Computed values

r²SCAN run on La2ScAlO6 in P4/mmm finished: length of lattice vector a = 3.946 Å, c-axis length = 7.758 Å, crystallographic density D_x = 6.126 g cm⁻³, mean nearest-neighbour distance = 2.075 Å
rVV10 run on Ga4TeSe3 in P3m1, +0.75% strain applied along the [11-20] axis finished: length of lattice vector a = 3.933 Å, c-axis length = 16.24 Å, crystallographic density D_x = 4.887 g cm⁻³, mean nearest-neighbour distance = 2.523 Å, shortest Te–X distance (X in the first shell) = 2.656 Å, first-shell Te bond distance (max.) = 2.660 Å
GGA-PBEsol run on TaNbAl6 in P4/mmm, under biaxial strain of -1% in the (001) plane finished: length of lattice vector a = 3.788 Å, c-axis length = 8.568 Å, crystallographic density D_x = 5.886 g cm⁻³, mean nearest-neighbour distance = 2.678 Å, shortest Al–X distance (X in the first shell) = 2.678 Å, first-shell Al bond distance (max.) = 2.863 Å
GGA-PBEsol run on delta-AuSn in P63/mmc finished: length of lattice vector a = 4.336 Å, c-axis length = 5.538 Å, crystallographic density D_x = 11.63 g cm⁻³, mean nearest-neighbour distance = 2.815 Å [experiment: a = 4.32 Å (NiAs type), density = 11.833 g/cm³ (287.8 K, specific gravity of alloy at this composition)]
r²SCAN run on ScInN2 in P4/mmm, -1% strain applied along the [110] axis finished: length of lattice vector a = 3.226 Å, c-axis length = 4.638 Å, crystallographic density D_x = 6.459 g cm⁻³, mean nearest-neighbour distance = 2.267 Å, shortest Sc–X distance (X in the first shell) = 2.267 Å, first-shell Sc bond distance (max.) = 2.319 Å
r²SCAN run on GaAlNAs in P3m1, under biaxial strain of -3% in the (0001) plane finished: length of lattice vector a = 3.475 Å, c-axis length = 6.035 Å, crystallographic density D_x = 4.884 g cm⁻³, mean nearest-neighbour distance = 2.039 Å, shortest N–X distance (X in the first shell) = 1.876 Å, first-shell N bond distance (max.) = 1.876 Å
DFT-LDA run on α-Ta5Si3 in I4/mcm finished: length of lattice vector a = 6.477 Å, c-axis length = 11.76 Å, crystallographic density D_x = 13.32 g cm⁻³, mean nearest-neighbour distance = 2.540 Å, shortest Si–X distance (X in the first shell) = 2.388 Å, first-shell Si bond distance (max.) = 2.939 Å [experiment: a = 6.516, c = 11.873 Å (α, Cr5B3 type), density = 13.06 g/cm³ (given as specific gravity)]
GGA-PBEsol run on Cd3HgTe4 in P3m1, under biaxial strain of +1% in the (0001) plane finished: length of lattice vector a = 4.637 Å, c-axis length = 29.87 Å, crystallographic density D_x = 6.259 g cm⁻³, mean nearest-neighbour distance = 2.824 Å, shortest Te–X distance (X in the first shell) = 2.821 Å, first-shell Te bond distance (max.) = 2.833 Å
PBE+U run on Rb2KCrF7 in P4/mbm finished: length of lattice vector a = 8.236 Å, c-axis length = 5.895 Å
GGA-PBEsol run on GaAlP2 in Pmc21 finished: length of lattice vector a = 3.850 Å, unit-cell parameter b = 6.660 Å, c-axis length = 6.332 Å, crystallographic density D_x = 3.245 g cm⁻³, mean nearest-neighbour distance = 2.358 Å, shortest P–X distance (X in the first shell) = 2.355 Å
GGA-PBE run on Co5Ge2Si3 in P4/mmm, -0.5% biaxial strain in the (001) plane finished: length of lattice vector a = 2.777 Å, c-axis length = 14.87 Å, crystallographic density D_x = 7.593 g cm⁻³, mean nearest-neighbour distance = 2.422 Å, shortest Ge–X distance (X in the first shell) = 2.526 Å, first-shell Ge bond distance (max.) = 3.180 Å
GGA-PBEsol run on Al2InGa3Sb6 in P31m, under biaxial strain of -1.2% in the (0001) plane finished: length of lattice vector a = 7.474 Å, c-axis length = 7.247 Å, crystallographic density D_x = 5.250 g cm⁻³, mean nearest-neighbour distance = 2.649 Å, shortest Sb–X distance (X in the first shell) = 2.628 Å, first-shell Sb bond distance (max.) = 2.810 Å
GGA-PBE run on TaVC2 in P-6m2, +1% strain applied along the [0001] axis finished: length of lattice vector a = 3.028 Å, c-axis length = 5.116 Å, crystallographic density D_x = 10.46 g cm⁻³, mean nearest-neighbour distance = 2.140 Å, shortest Ta–X distance (X in the first shell) = 2.222 Å, first-shell Ta bond distance (max.) = 2.222 Å
r²SCAN run on MgSc2C2 in P-6m2 finished: length of lattice vector a = 3.642 Å, c-axis length = 6.821 Å, crystallographic density D_x = 2.930 g cm⁻³, mean nearest-neighbour distance = 2.196 Å
GGA-PBE run on γ-MgH2 in Pbcn, -1% biaxial strain in the (001) plane finished: length of lattice vector a = 4.451 Å, unit-cell parameter b = 5.378 Å, c-axis length = 4.945 Å, crystallographic density D_x = 1.477 g cm⁻³, mean nearest-neighbour distance = 1.904 Å, shortest Mg–X distance (X in the first shell) = 1.904 Å [experiment: MgH2 (Pbcn): a = 4.521, b = 5.438, c = 4.934 Å (295 K, powder diffraction, on the paper's own axes); unstrained MgH2 (P42/mnm): density = 1.44 g/cm³]
GGA-PBEsol run on BaSrRu2O6 in Imm2, -1.5% strain applied along the [010] axis finished: length of lattice vector a = 5.587 Å, unit-cell parameter b = 7.757 Å, c-axis length = 5.637 Å, crystallographic density D_x = 7.112 g cm⁻³, mean nearest-neighbour distance = 2.091 Å, shortest O–X distance (X in the first shell) = 1.952 Å
GGA-PBE run on NaLiTaNbO6 in R3 finished: length of lattice vector a = 5.389 Å, c-axis length = 13.94 Å, crystallographic density D_x = 5.682 g cm⁻³, mean nearest-neighbour distance = 1.983 Å, shortest Ta–X distance (X in the first shell) = 1.916 Å, first-shell Ta bond distance (max.) = 2.111 Å
GGA-PBEsol run on ilmenite-type MnGeO3, -2% strain applied along the [0001] axis finished: length of lattice vector a = 5.047 Å, c-axis length = 14.09 Å, crystallographic density D_x = 5.628 g cm⁻³, mean nearest-neighbour distance = 1.925 Å, shortest O–X distance (X in the first shell) = 1.890 Å, first-shell O bond distance (max.) = 2.067 Å [experiment: unstrained MnGeO3 (R-3): a = 5.015, c = 14.324 Å (X-ray diffraction); unstrained MnGeO3 (orthopyroxene, Pbca): density = 4.777 g/cm³ (calculated from lattice constants, X-ray diffraction)]
r²SCAN run on InGa3Al2N6 in Cm finished: length of lattice vector a = 16.81 Å, unit-cell parameter b = 3.208 Å, c-axis length = 5.210 Å, crystallographic density D_x = 5.463 g cm⁻³, mean nearest-neighbour distance = 1.928 Å, β (conventional cell) = 90.09 deg
DFT-LDA run on ScBiFe2O6 in R3, spin polarization neglected finished: length of lattice vector a = 5.224 Å, c-axis length = 12.69 Å, crystallographic density D_x = 7.670 g cm⁻³, mean nearest-neighbour distance = 1.951 Å
PBE+U run on Sr2CoB6O12 in R-3 finished: length of lattice vector a = 6.961 Å, c-axis length = 16.72 Å
GGA-PBEsol run on TiNiGe2 in Pmn21, -0.75% strain applied along the [100] axis finished: length of lattice vector a = 3.843 Å, unit-cell parameter b = 5.795 Å, c-axis length = 5.136 Å, crystallographic density D_x = 7.310 g cm⁻³, mean nearest-neighbour distance = 2.438 Å, shortest Ti–X distance (X in the first shell) = 2.550 Å
GGA-PBE run on Ba2BiTaO6 in Pmm2, under biaxial strain of +1.5% in the (100) plane finished: length of lattice vector a = 4.053 Å, unit-cell parameter b = 8.161 Å, c-axis length = 5.657 Å, crystallographic density D_x = 6.749 g cm⁻³, mean nearest-neighbour distance = 2.141 Å, shortest Bi–X distance (X in the first shell) = 2.204 Å
PBE+U run on Ba3Eu2Hg5Sn in P-6m2 finished: length of lattice vector a = 6.154 Å, c-axis length = 11.64 Å
GGA-PBEsol run on Ni3Al4 in C2/m, +2% strain applied along the [010] axis finished: length of lattice vector a = 11.33 Å, unit-cell parameter b = 3.918 Å, c-axis length = 4.694 Å, crystallographic density D_x = 4.763 g cm⁻³, mean nearest-neighbour distance = 2.394 Å, shortest Ni–X distance (X in the first shell) = 2.381 Å
GGA-PBEsol run on HfTiS2Se2, ultrathin sheet finished: length of lattice vector a = 3.536 Å, unit-cell parameter b = 6.122 Å, mean nearest-neighbour distance = 2.481 Å, vertical height h between the lowest and highest atoms = 3.035 Å
GGA-PBE run on TaNbN2 in C2 finished: length of lattice vector a = 4.117 Å, unit-cell parameter b = 10.30 Å, c-axis length = 6.509 Å, crystallographic density D_x = 11.49 g cm⁻³, mean nearest-neighbour distance = 2.218 Å, β (conventional cell) = 108.4 deg
GGA-PBE run on PdCo in P-3m1, -2% biaxial strain in the (0001) plane (remark: not the ground state) finished: length of lattice vector a = 2.635 Å, c-axis length = 8.652 Å, crystallographic density D_x = 10.56 g cm⁻³, mean nearest-neighbour distance = 2.530 Å, shortest Pd–X distance (X in the first shell) = 2.635 Å, first-shell Pd bond distance (max.) = 2.882 Å
rev-vdW-DF2 run on GeSi4C4Sn in P3m1, pressurized to 4 GPa finished: length of lattice vector a = 3.067 Å, c-axis length = 15.79 Å, crystallographic density D_x = 4.540 g cm⁻³, mean nearest-neighbour distance = 1.971 Å, shortest Ge–X distance (X in the first shell) = 2.476 Å, first-shell Ge bond distance (max.) = 2.476 Å
GGA-PBE run on A15 V3Al, FM finished: length of lattice vector a = 4.805 Å, crystallographic density D_x = 5.383 g cm⁻³, mean nearest-neighbour distance = 2.473 Å [experiment: V3Al (A15, Pm-3n): a = 4.85 Å]
r²SCAN run on rutile TaO2 in P42/mnm finished: length of lattice vector a = 4.974 Å, c-axis length = 2.852 Å, crystallographic density D_x = 10.02 g cm⁻³, mean nearest-neighbour distance = 2.001 Å, shortest O–X distance (X in the first shell) = 2.001 Å, first-shell O bond distance (max.) = 2.081 Å [experiment: a = 4.709, c = 3.065 Å (tetragonal), density = 10 g/cm³ (tetragonal, 298 K)]
GGA-PBEsol run on MgZnSn2O6 in Pm finished: length of lattice vector a = 7.050 Å, unit-cell parameter b = 3.417 Å, c-axis length = 9.813 Å, crystallographic density D_x = 5.951 g cm⁻³, mean nearest-neighbour distance = 2.035 Å, β (conventional cell) = 92.73 deg